Simulation summary

* Ca2 Ir2 Mg3 (C2/m, monoclinic): r2SCAN meta-GGA mean Bader charge on calcium atoms 1.31 e, mean Bader charge on magnesium atoms 1.29 e, mean Bader charge on iridium atoms -3.25 e
* F9 Fe2 Sc1 (P-3m1, trigonal): HSE06 hybrid DFT size of the largest magnetic moment inside any iron atomic sphere 4.13 Bohr magnetons
* Y4Ga6Al7 (Im-3m): r2SCAN meta-GGA electronic density of states at the Fermi level N(EF) 0.36 per eV per atom
* zinc-blende boron phosphide: r2SCAN meta-GGA elastic shear modulus 174 GPa, Young's modulus E 388 GPa, Poisson ratio 0.12, mass density 2.97 g cm⁻³, bulk modulus of elasticity 169 GPa, universal elastic anisotropy (AU) 0.12 [lab value: shear modulus = 136 GPa, Young's modulus = 362 GPa (polycrystal, nanoindentation), Poisson's ratio = 0.15 (polycrystal, derived from nanoindentation modulus and X-ray bulk modulus), density = 2.97 g/cm³ (sphalerite, theoretical (X-ray) density), bulk modulus = 173 GPa (zinc blende, elastic measurements)]
* Hf2 Na2 S6 Zr1 (C2/m, monoclinic): r2SCAN meta-GGA width of the hyperbolic frequency range 1.07 eV, avg. Im ε_inter for λ from 800 to 2500 nm 0.14
* Au2 Na1 Te2 Tl1 (P-3m1, trigonal): r²SCAN+rVV10 atomic volume 27.5 Å^3/atom
* Cs1 F7 Sb2 (C2/c, monoclinic): r2SCAN meta-GGA Sb quadrupolar coupling constant CQ (absolute value) 462 MHz, highest Sb NQR frequency 138 MHz
* Rb2HfBr4Cl2 (C2/m): r²SCAN+rVV10 b-axis hole mass mh,b 0.80 m_e, mh* along c 1.0 m_e